First-principles data

ordered Cd0.5Zn0.5Se in No. 160, (11-20) face, 6.2 Å thick by DFT (PBEsol) => E_vac − E_VBM 5.7 eV
ZrGe3O8 in Pmmm, neutral O vacancy (site 1 of 4), 36-atom cell by DFT (PBEsol) => theoretical largest eigenvalue gap in the neighborhood of the Fermi level 1.137 eV, theoretical E_LUMO − E_HOMO 1.137 eV
bcc elemental iron, (1 1 1) face, 5.7 Å thick by DFT (PBE) => magnetization M 2.7 μ_B/atom
c-boron monophosphide by HSE06 hybrid DFT => theoretical largest eigenvalue gap in the neighborhood of the Fermi level 1.972 eV, theoretical E_LUMO − E_HOMO 1.972 eV; vs experimental value: band gap = 2.0 eV (300 K)
Mg2ZnO3 in No. 164, (10-10) face, 10.3 Å thick by DFT-LDA => theoretical bandgap 0.0 eV
Sn4SiGe3O16 in No. 71 by r2SCAN+rVV10 => hole effective mass (harmonic mean over directions) 1.369 m0, enthalpy of mixing ΔH_mix from the Cmmm end members SnGeO4 and SnSiO4 2.678 meV/atom
Ca4BiAs in No. 107, P on the As site, 1/5 substitution by DFT (PBEsol) => lattice parameter a 4.644 Å, lattice constant c 16.27 Å, average distance from the dopant site to its 9 nearest neighbors 3.170 Å, change in cell volume per atom -0.559 %
ScCu3In2O6 in No. 12, (0 1 0) face, 9.8 Å thick by DFT (PBEsol) => electron affinity χ 3.8 eV
HfSn2S5Se in No. 8, atomically thin sheet, number of layers: 2 by DFT-LDA (remark: doubtful) => electron affinity χ 5.9 eV
BaPbTiSnO6 in No. 6 by DFT (PBEsol) => enthalpy of mixing ΔH_mix from the Pmm2 end members BaPbTi2O6 and BaPbSn2O6 3.339 meV/atom
Ag6InSn in No. 123, Zn on the Sn site, 1/4 substitution by PET-MAD-S 1.6 (machine-learned potential) => substitution energy E_sub -0.1 eV
PdNi in R-3m, (11-20) surface, 9.4 Å film by PET-OMat-S (machine-learned potential) => surface formation energy 1.7 J/m2
Bi8Te5Se in P2/m by PBE+D3(BJ) => ΔH_f -0.2 eV/atom
Hf5C2N3 in No. 166 by r2SCAN meta-GGA (remark: doubtful: it includes the strain energy of another functional's geometry) => ΔH_f -1.6 eV/atom
indium monoantimonide, (110) slab, approximately 14 Å thick, with N on the outermost Sb sites by DFT-LDA => WF 4.8 eV
rock-salt HfC in Fm-3m, Ge substituting for C, 1 in 16 by PET-MAD-S 1.6 (machine-learned potential) => substitution energy E_sub 2.9 eV
NbW3SeS3Te4 in No. 6 by PBE+D3(BJ) => average distance from Se to its 3 nearest neighbors 2.551 Å, average distance from S to its 3 nearest neighbors 2.423 Å
alpha-ZrSi in Pnma by r2SCAN meta-GGA => near-Fermi-level density of states (DOS, window half-width ≈ 0.4 eV) 0.287 states/eV per atom
kesterite copper zinc silicon selenide, neutral Zn-on-Si antisite, simulation box of 32 atoms by DFT (PBEsol) => theoretical largest eigenvalue gap in the neighborhood of the Fermi level 0.632 eV, theoretical E_LUMO − E_HOMO 0.000 eV; vs experimental value: undoped Cu2ZnSiSe4 (wurtz-stannite, Pmn21): band gap = 2.2 eV (indirect, E parallel to c, extrapolated to 0 K)
L10 NiFe in No. 123, (1 0 1) face, 8.2 Å thick by DFT (PBE) => magnetization M 1.7 μ_B/atom
chromic anhydride in No. 40, neutral vacant O site (site 2 of 3), simulation box of 32 atoms by r2SCAN+rVV10 => theoretical largest eigenvalue gap in the neighborhood of the Fermi level 0.971 eV, theoretical E_LUMO − E_HOMO 0.660 eV; vs experimental value: undoped CrO3 (Ama2): optical gap = 2.0 eV (crystalline)
CaC2-type barium dioxide, Na on the Ba site, 1/8 substitution by PBE0 => theoretical largest eigenvalue gap in the neighborhood of the Fermi level 4.054 eV, theoretical E_LUMO − E_HOMO 0.000 eV
Sc3YGaN5 in Cmcm by PET-MAD-S 1.6 (machine-learned potential) => ΔH_f -1.7 eV/atom
ordered Ga0.5Al0.5N in No. 31, (1 0 0) face, 4.8 Å thick by HSE06@PBE => theoretical bandgap 2.7 eV
rutile (titanium(IV) oxide), (1 0 0) face, 9.2 Å thick by DFT (PBEsol) => electron affinity χ 5.3 eV; vs experimental value: TiO2 (rutile, P42/mnm): electron affinity = 3.9 eV (approximate)
SbScSe2Te in No. 160, atomically thin sheet, 1 layer thick by PET-OMat-S+D3(BJ) (machine-learned potential) => ΔH_f -0.7 eV/atom
ordered Cd0.5Zn0.5O in No. 156, (11-20) face, 6.7 Å thick by PBEsol0 => electron affinity χ 4.2 eV
TiSi in Cmmm, (010) surface, 8.4 Å film by revPBE => WF 3.5 eV
wurtzite AlN in P63mc, (11-20) surface, 6.3 Å film by DFT (PBE) => electron affinity χ 3.1 eV; vs experimental value: AlN (P63mc): electron affinity = 1.9 eV
Ga5AlP2As4 in No. 146, neutral vacant As site (next to 1 Al and 3 Ga), supercell size: 24 atoms, reference: pure elements by DFT-LDA (remark: doubtful: it includes the strain energy of another functional's geometry) => formation energy E_f 3.4 eV
nickel monosilicide in No. 59, (0 1 0) face, 16.3 Å thick by DFT (PBE) (remark: doubtful: it includes the strain energy of another functional's geometry) => surface formation energy 1.6 J/m2
ordered PbS0.5Se0.5 in No. 166, neutral vacant Se site, simulation box of 28 atoms by HSEsol => theoretical largest eigenvalue gap in the neighborhood of the Fermi level 0.693 eV, theoretical E_LUMO − E_HOMO 0.693 eV; vs experimental value: undoped PbS0.5Se0.5 (alloy, Fm-3m): band gap = 0.33 eV (300 K)